Computed values

Within r2SCAN meta-GGA, Ag2MgSnS3Se (Cm) is found to have a cell volume per atom of 24.7 Å³/atom.
Experiment gives unstrained ReO3 (Pm-3m) a volume of 13.02 Å³/atom (diffraction). Within r2SCAN meta-GGA, cubic ReO3 (+0.5% strain applied along the [111] axis) is found to have a cell volume per atom of 13.2 Å³/atom.
Within DFT (PBEsol), SnPb3S3Se (Pmmm) is found to have a bulk modulus of 59 GPa.
AlGeSi6 (R3) was studied in optB88-vdW (remark: doubtful: it includes the strain energy of another functional's geometry), where its heat of formation equals 0.18 eV/atom.
LaYCN2O2 (P3m1) was studied in WC, where its heat of formation equals -2.19 eV/atom.
Within vdW-DF3-opt2, CaSnTe2 (P4/mmm) is found to have an electron effective mass m* of 0.09 m_e.
BaIrGe (P4/nmm) (+3% (001) biaxial strain) was studied in DFT (PBEsol), where its relative change in the (001) interplanar spacing equals -12.06 %.
Ta3Ir6CuAu2 (Immm) was studied in DFT (PBEsol), where its heat of formation equals -0.36 eV/atom.
In the lab, BaTe (Fm-3m) shows a volume of 42.62 Å³/atom (diffraction). Within DFT (PBEsol), BaTe (Pm-3m) is found to have a cell volume per atom of 36.0 Å³/atom.
Pb3Mg3Se5Te (P3m1) was studied in DFT (PBEsol), where its cell volume per atom equals 32.9 Å³/atom.
Within evGW@r2SCAN, ScAgTe2 (P-421m) is found to have a calculated minimum direct band gap of 1.644 eV.
Within DFT (PBEsol), Ag3Mg2BiO6 (C2/m) (remark: without LO-TO splitting) is found to have a top zone-centre optical mode of 591 cm^-1.
Cd2HfSnO6 (R3) (-1.5% biaxial strain in the (0001) plane) was studied in r2SCAN meta-GGA, where its static k value equals 17.6.
Within GFN1-xTB (tight binding), Ga5P4Sb (R3m) (at 3 GPa) is found to have a cell volume per atom of 22.7 Å³/atom.
Within HISS, MgZn2In2O6 (R3m) (-1% (11-20) biaxial strain) is found to have a calculated minimum direct band gap of 3.564 eV.
InP2O4Br (P4/mmm) was studied in r2SCAN meta-GGA, where its heat of formation equals -1.01 eV/atom.
Within HISS, Sc2Ga2AlAs5 (I-4m2) is found to have a cell volume per atom of 24.9 Å³/atom.
Within optB88-vdW, Pt3Se4S2 (C2/m) is found to have a heat of formation of -0.42 eV/atom.
Within DFT (PBEsol), WCu4 (I4/mmm) is found to have a cell volume per atom of 12.3 Å³/atom.
Within DFT-LDA, Hf2TaNb5S12 (P1) (remark: doubtful: it includes the strain energy of another functional's geometry) is found to have a heat of formation of -1.24 eV/atom.
Within vdW-DF2, ilmenite-type NaNbO3 (R-3) (+2% biaxial strain in the (0001) plane, other dimensions held) is found to have a strain energy of 8.433 meV per atom and a mean in-plane stress σ_∥ (positive = tensile) of 5.045 GPa.
Pb4SSe2Te (P2/m) (+0.8% (001) biaxial strain) was studied in BEEF-vdW, where its cell volume per atom equals 31.8 Å³/atom.
SnSe (P3m1) (+1.2% (0001) biaxial strain) was studied in DFT-LDA (remark: doubtful: it relaxed to a cell whose proportions differ from the given one's by over 8%), where its lowest zone-centre optic mode frequency (negative when imaginary) equals 134.7 cm^-1.
Within DFT-LDA, Ni2Al2Ge (P-3m1) (remark: doubtful: it includes the strain energy of another functional's geometry) is found to have a heat of formation of -0.53 eV/atom.